{"compound": "Mo4Ti3", "space_group": "C2/m, No. 12", "system": "(110) surface, film 8.5 angstroms in thickness", "method": "PBE", "density of states within about 0.2 eV of the Fermi level [states/eV per atom]": 1.284}
{"compound": "CdI2-type iron dibromide", "experimental value": "ordered moment 4.4 μB (CdI2 type, for Fe, extrapolated to 0 K)", "method": "PBEsol", "density of states within about 0.2 eV of the Fermi level [states/eV per atom]": 0.940, "mean Fermi velocity [10⁵ m/s]": 1.220, "spin polarisation near the Fermi level [%]": -100, "largest spin moment on one atom [μB]": 3.544}
{"compound": "Ti2HfN3", "space_group": "P-3m1, No. 164", "method": "PBE", "density of states within about 0.2 eV of the Fermi level [states/eV per atom]": 0.366, "shear modulus (Hill average) [GPa]": 170.5, "Young's modulus (Hill average) [GPa]": 420.3, "elastic constant C11 [GPa]": 475.6, "elastic constant C12 [GPa]": 129.6, "elastic constant C13 [GPa]": 171.7}
{"compound": "ZrSi2-type hafnium disilicide", "system": "(100) surface, film 7.3 angstroms in thickness", "method": "r²SCAN", "density of states within about 0.2 eV of the Fermi level [states/eV per atom]": 0.609}
{"compound": "ZrTiNTe2", "space_group": "R3m, No. 160", "system": "two-dimensional (2D) nanosheet, 3-layer", "method": "r²SCAN", "density of states within about 0.2 eV of the Fermi level [states/eV per atom]": 0.388}
{"compound": "IrRu", "space_group": "C2/m, No. 12", "system": "(100) surface, film 8.8 angstroms in thickness", "method": "PBEsol", "density of states within about 0.2 eV of the Fermi level [states/eV per atom]": 1.212}
{"compound": "YPd2Sb2", "space_group": "P4/nmm", "system": "(100) surface, 8.9 Å film", "method": "r²SCAN+rVV10", "density of states within about 0.2 eV of the Fermi level [states/eV per atom]": 0.342}
{"compound": "AlB2-type yttrium disilicide", "system": "(11-20) surface, film 10.2 angstroms in thickness", "method": "WC", "density of states within about 0.2 eV of the Fermi level [states/eV per atom]": 0.369}
{"compound": "zirconium(III) nitride", "space_group": "P63/mmc, No. 194", "method": "PBE", "density of states within about 0.2 eV of the Fermi level [states/eV per atom]": 0.275}
{"compound": "ThCr2Si2-type BaPd2As2", "space_group": "I4/mmm", "system": "(100) surface, 9.0 Å film", "method": "PBE", "remark": "doubtful", "density of states within about 0.2 eV of the Fermi level [states/eV per atom]": 0.457}
{"compound": "δ-titanium(II) hydride", "method": "PBE", "density of states within about 0.2 eV of the Fermi level [states/eV per atom]": 0.584, "mean Fermi velocity [10⁵ m/s]": 1.895}
{"compound": "MnLaSi2", "space_group": "Cmcm, No. 63", "experimental value": "ordered moment 2.07 μB (for Mn, give or take 0.19, at 2 K, by neutron diffraction, on a powder)", "method": "PBE", "density of states within about 0.2 eV of the Fermi level [states/eV per atom]": 0.405, "spin polarisation near the Fermi level [%]": -16.79, "largest spin moment on one atom [μB]": 1.951}
{"compound": "Hg3Li", "system": "thin film exposing the (0001) face, approximately 7 Å thick", "method": "LDA", "remark": "doubtful", "density of states within about 0.2 eV of the Fermi level [states/eV per atom]": 0.447}
{"compound": "PdTa2Se6", "space_group": "C2/m, No. 12", "system": "two-dimensional (2D) nanosheet, 2-layer", "method": "rev-vdW-DF2", "density of states within about 0.2 eV of the Fermi level [states/eV per atom]": 0.152}
{"compound": "beta-gold monoselenide", "system": "(010) surface, film 7.5 angstroms in thickness", "method": "PBE", "density of states within about 0.2 eV of the Fermi level [states/eV per atom]": 0.489}
{"compound": "C54 titanium digermanide", "space_group": "Fddd, No. 70", "system": "(001) surface, film 6.6 angstroms in thickness", "method": "PBEsol", "density of states within about 0.2 eV of the Fermi level [states/eV per atom]": 1.038}
{"compound": "face-centered cubic iridium", "system": "(001) surface, film 3.8 angstroms in thickness", "method": "PBE", "density of states within about 0.2 eV of the Fermi level [states/eV per atom]": 1.784}
{"compound": "TiHfN", "space_group": "Cmmm, No. 65", "system": "(010) surface, film 11.2 angstroms in thickness", "method": "PBE", "density of states within about 0.2 eV of the Fermi level [states/eV per atom]": 0.845}
{"compound": "NiPdSi2", "space_group": "Pmn21, No. 31", "system": "(100) surface, film 3.4 angstroms in thickness", "method": "PBEsol", "remark": "doubtful", "density of states within about 0.2 eV of the Fermi level [states/eV per atom]": 0.478}
{"compound": "carborundum", "space_group": "P63/mmc, No. 194", "system": "(10-10) surface, film 7.4 angstroms in thickness", "method": "LDA", "density of states within about 0.2 eV of the Fermi level [states/eV per atom]": 0.429}
{"compound": "FeTi", "system": "thin film exposing the (110) face, approximately 8 Å thick", "method": "rev-vdW-DF2", "density of states within about 0.2 eV of the Fermi level [states/eV per atom]": 0.907}
{"compound": "CsCl-type LiPd", "space_group": "Pm-3m", "system": "(110) surface, 10.4 Å film", "method": "PBE", "density of states within about 0.2 eV of the Fermi level [states/eV per atom]": 0.380}
{"compound": "alpha-tin(II) oxide", "method": "revPBE+D3(BJ)", "density of states within about 0.2 eV of the Fermi level [states/eV per atom]": 0.039}
{"compound": "MoPt", "system": "(001) film, about 10 Å thick ({10-10} on the underlying hexagonal axes), with Ir for the outermost Pt", "method": "vdW-DF-cx", "density of states within about 0.2 eV of the Fermi level [states/eV per atom]": 0.806}